At the HSE06 hybrid DFT level, a Pb-for-In substitution in rhombohedral Au3In3Sb [R-3, rhombohedral] (1 in every 12 substituted) (remark: doubtful: it includes the strain energy of another functional's geometry) shows an energy of substitution of 0.21 eV. At the r²SCAN+rVV10 level, the (10-10) surface plane of δ-Pd2Al3 (18.2 Å slab) shows a surface energy γ of 2.15 J/m². At the MGGAC level, the (001) surface plane of orthorhombic CsLiI2 [Immm, orthorhombic] (8.6 Å slab) shows a VBM depth below vacuum of 6.21 eV. At the r2SCAN meta-GGA level, a neutral Pd-on-Al antisite in FePd6Al [P4/mmm] (32-atom cell) shows an average outward relaxation of the first-neighbor shell around the defect of 0.035 Å and a max. displacement of host atoms of 0.043 Å. At the SevenNet-l3i5 (machine-learned potential) level, a neutral Sc monovacancy in tetragonal Sc2MnAgC [P4/mmm, tetragonal] (30-atom cell, μi = μi(pure element)) (remark: not the ground state) shows a formation enthalpy of 2.52 eV. According to PBEsol+D3, monoclinic P2S3 [P2_1/c, monoclinic] (remark: doubtful: it includes the strain energy of another functional's geometry) has a ΔEf of -0.28 eV/atom. As measured, P2S3 (phase not stated) has a formation enthalpy of -19.2 kcal/mol (relative to white phosphorus). According to DFT (PBEsol), tetragonal BaPd2GeAs [I4/mmm, tetragonal] (remark: doubtful) has a density of states within about 0.2 eV of the Fermi energy of 0.399 states/eV per atom. According to r²SCAN+SOC, a neutral Br antisite on the I site in triclinic Cu2HgBr3I [P1, triclinic] (35-atom cell, μi = μi(pure element)) (remark: doubtful: it includes the strain energy of another functional's geometry) has a formation enthalpy of -0.18 eV. At the TM level, a neutral As monovacancy (site 2 of 3) in monoclinic Y6PAs5 [C2/m, monoclinic] (simulation box of 36 atoms) shows a density of states within about 0.4 eV of the Fermi energy of 0.208 states/eV per atom. At the DFT (PBEsol) level, an Al-for-Si substitution in tetragonal CaRh2Si2 [I4/mmm, tetragonal] (1 in every 10 substituted) shows a density of states within about 0.4 eV of the Fermi energy of 0.354 states/eV per atom. According to vdW-DF-cx, a (100) film of Pt5Ag6 (about 9 Å thick ({211} on the underlying cubic axes), with Au for the outermost Pt) has a work function of 4.89 eV. At the r2SCAN meta-GGA level, monoclinic Hf2TaSSe5 [Cm, monoclinic] (remark: doubtful: it includes the strain energy of another functional's geometry) shows a ΔEf of -1.36 eV/atom. According to HSE06 hybrid DFT, orthorhombic In5PAs3Sb [Imm2, orthorhombic] (remark: doubtful: it includes the strain energy of another functional's geometry) has a ΔEf of -0.31 eV/atom. At the HSE06 hybrid DFT level, orthorhombic Rb2PdN2O4Cl2 [Cmce, orthorhombic] shows a lattice parameter along the a axis of 15.22 Å, a lattice parameter b of 7.727 Å and a lattice constant c of 8.183 Å. In the lab, Rb2PdN2O4Cl2 (Cmce) shows a = 15.123, b = 7.75, c = 7.776 Å (diffraction, on the paper's own axes). According to MVS, the (100) surface plane of orthorhombic IrBiS [Pca2_1, orthorhombic] (12.3 Å slab) has a VBM depth below vacuum of 4.82 eV. At the mBEEF level, a neutral Mo vacancy (site 2 of 3) in WMo3N2 [P-4m2] (24-atom cell) shows a density of states within about 0.4 eV of the Fermi energy of 0.520 states/eV per atom.